Computed values

compound  space group  case  theory  remark  result  experiment
Au3 Fe1  Pmmn  -  r2SCAN meta-GGA  -  DOS within ~0.2 eV of E<sub>F</sub> 0.452 states/eV per atom; spin polarisation near the Fermi level -37.30 %; G<sub>Hill</sub> 30.79 GPa; polycrystalline Young's modulus (Hill) 86.54 GPa; highest spin moment of any atom 3.451 Bohr magnetons; Hill-averaged Poisson ratio 0.405  Au3 Fe1 (alloy, Fm-3m): ordered moment 3 μB (for Fe, SQUID magnetometry)
Al1 Fe2 Pd2  R-3m  on the lattice of Fe2Co2Al  PBEsol+SOC  -  DOS within ~0.2 eV of E<sub>F</sub> 0.823 states/eV per atom; highest spin moment of any atom 2.321 Bohr magnetons; magnitude of the largest atomic orbital magnetic moment 0.034 Bohr magnetons  -
As2 Au2 Y1  P-3m1  -  optB88-vdW  -  DOS within ~0.2 eV of E<sub>F</sub> 0.304 states/eV per atom  -
Cd1 N2 Ta1  I4<sub>1</sub>/amd  -  optB86b-vdW  -  DOS within ~0.2 eV of E<sub>F</sub> 0.496 states/eV per atom  -
Mn5Si  Cmmm  at 8 GPa  GGA-PBEsol  -  DOS within ~0.2 eV of E<sub>F</sub> 1.197 states/eV per atom; spin polarisation near the Fermi level 38.67 %; highest spin moment of any atom 2.024 Bohr magnetons  -
Sc2GeO4  R-3m  -  optB86b-vdW  -  DOS within ~0.2 eV of E<sub>F</sub> 0.309 states/eV per atom  -
B4 Mo1 Si1  Immm  on the lattice of MoAlB4  r2SCAN meta-GGA  -  DOS within ~0.2 eV of E<sub>F</sub> 0.265 states/eV per atom; unscreened plasma energy averaged over polarisation directions 6.229 eV; orientation-averaged ρλ product 9.925 10⁻¹⁶ Ω m²  -
Rh1 Ti4 Zr1  P4/mmm  -  AM05  -  DOS within ~0.2 eV of E<sub>F</sub> 1.013 states/eV per atom  -
Cu1 Ru1 Zn1  P4/nmm  -  r2SCAN meta-GGA  -  DOS within ~0.2 eV of E<sub>F</sub> 0.471 states/eV per atom  -
Ba1 Co1 In3  Pm-3m  on the lattice of BaRuIn3  r2SCAN meta-GGA  -  DOS within ~0.2 eV of E<sub>F</sub> 0.601 states/eV per atom; highest spin moment of any atom 1.452 Bohr magnetons; unscreened plasma energy averaged over polarisation directions 4.029 eV; orientation-averaged ρλ product 20.13 10⁻¹⁶ Ω m²  -
Eu1 Ge2 Ir1  R-3m  -  HSE12s  doubtful: it relaxed to a cell whose proportions differ from the given one's by over 8%  DOS within ~0.2 eV of E<sub>F</sub> 0.501 states/eV per atom; spin polarisation near the Fermi level 1.60 %; highest spin moment of any atom 6.970 Bohr magnetons  -
Cd1 Ga1 Ir1 Rh1  F-43m  -  GGA-PBEsol  -  DOS within ~0.2 eV of E<sub>F</sub> 0.311 states/eV per atom; average Fermi velocity 7.314 10⁵ m/s  -